{"formula": "GeSiO4", "sg": "I-4", "xc": "GGA-PBE", "cell volume per atom [Å3/atom]": 16}
{"formula": "TcMnBa2O6", "sg": "Fm-3m", "xc": "r²SCAN", "cell volume per atom [Å3/atom]": 13}
{"formula": "FeK3O4", "sg": "Fmm2", "xc": "r²SCAN", "cell volume per atom [Å3/atom]": 17, "expt.": "FeK3O4 (Pnma): volume = 17.15 Å³/atom (diffraction)"}
{"formula": "ZnLiN", "sg": "Pnma", "xc": "r²SCAN+rVV10", "cell volume per atom [Å3/atom]": 10, "expt.": "ZnLiN (F-43m): volume = 9.67 Å³/atom (diffraction)"}
{"formula": "WHgBa2O6", "sg": "Fm-3m", "xc": "r²SCAN", "cell volume per atom [Å3/atom]": 15}
{"formula": "K3PO4", "sg": "Pmn21", "xc": "GGA-PBE", "cell volume per atom [Å3/atom]": 19}
{"formula": "K2O2", "sg": "Cmce", "xc": "r²SCAN", "cell volume per atom [Å3/atom]": 19, "expt.": "volume = 19.10 Å³/atom (diffraction)"}
{"formula": "Ba2TiPoO6", "sg": "Fm-3m", "xc": "HSE", "cell volume per atom [Å3/atom]": 15}
{"formula": "K3AuHg2Pb2", "sg": "C2/m", "xc": "r²SCAN+rVV10", "cell volume per atom [Å3/atom]": 33}
{"formula": "P2H4S", "sg": "Cmcm", "xc": "r²SCAN+D4", "cell volume per atom [Å3/atom]": 15}
{"formula": "LiRbSiP2", "sg": "Cmme", "xc": "r²SCAN+rVV10", "cell volume per atom [Å3/atom]": 23}
{"formula": "Co6MgSi6", "sg": "P6/mmm", "xc": "r²SCAN", "cell volume per atom [Å3/atom]": 12}
{"formula": "MoVLiF6", "sg": "R3", "xc": "r²SCAN+U", "cell volume per atom [Å3/atom]": 13}
{"formula": "Bi2ErO4Br", "sg": "P4/mmm", "xc": "r²SCAN+rVV10", "cell volume per atom [Å3/atom]": 17, "expt.": "volume = 17.02 Å³/atom (diffraction)"}
{"formula": "IrMn", "sg": "I41/amd", "xc": "r²SCAN", "cell volume per atom [Å3/atom]": 14, "expt.": "IrMn (P4/mmm): volume = 13.53 Å³/atom (diffraction)"}
{"formula": "Fe3MnSbAs", "sg": "P4mm", "xc": "r²SCAN", "cell volume per atom [Å3/atom]": 16}
{"formula": "BiCaK", "sg": "P63/mmc", "xc": "r²SCAN+rVV10", "cell volume per atom [Å3/atom]": 33}
{"formula": "PtBe2Rb2Se4", "sg": "Cmc21", "case": "spin-unpolarized", "xc": "r²SCAN+rVV10", "cell volume per atom [Å3/atom]": 24}
{"formula": "CrO2Cl2", "sg": "Pmmn", "xc": "GGA-PBE", "cell volume per atom [Å3/atom]": 34}
{"formula": "NdFeCuGe2", "sg": "I-4m2", "xc": "r²SCAN", "cell volume per atom [Å3/atom]": 18}
{"formula": "FeVB3", "sg": "Cmcm", "xc": "r²SCAN", "cell volume per atom [Å3/atom]": 8}
{"formula": "VCoGa8", "sg": "Fd-3m", "xc": "r²SCAN", "cell volume per atom [Å3/atom]": 18}
{"formula": "Ce3Na4Cs5F18", "sg": "P21", "xc": "r²SCAN+U", "cell volume per atom [Å3/atom]": 19}
{"formula": "Ni3InH", "sg": "Pm-3m", "xc": "r²SCAN", "cell volume per atom [Å3/atom]": 10}
{"formula": "Mn2Li2O3", "sg": "I4/mmm", "xc": "r²SCAN", "cell volume per atom [Å3/atom]": 9}
{"formula": "Li2SiAs2", "sg": "I-42d", "xc": "r²SCAN+rVV10", "cell volume per atom [Å3/atom]": 19}
{"formula": "Tl3Cs2I7", "sg": "P4/mmm", "xc": "r²SCAN+rVV10", "cell volume per atom [Å3/atom]": 43}
{"formula": "WPdSr2O6", "sg": "P21/c", "xc": "r²SCAN+rVV10", "cell volume per atom [Å3/atom]": 13}
{"formula": "Sc2UP", "sg": "P21/c", "xc": "r²SCAN", "cell volume per atom [Å3/atom]": 22}
{"formula": "TcP3", "sg": "Pnma", "xc": "r²SCAN", "cell volume per atom [Å3/atom]": 15}
{"formula": "monoclinic V2O3", "xc": "r²SCAN+U", "cell volume per atom [Å3/atom]": 10, "expt.": "volume = 10.01 Å³/atom (diffraction)"}
{"formula": "Bi3(C2O4)2Cl5", "sg": "P1", "xc": "r²SCAN+D4", "cell volume per atom [Å3/atom]": 18}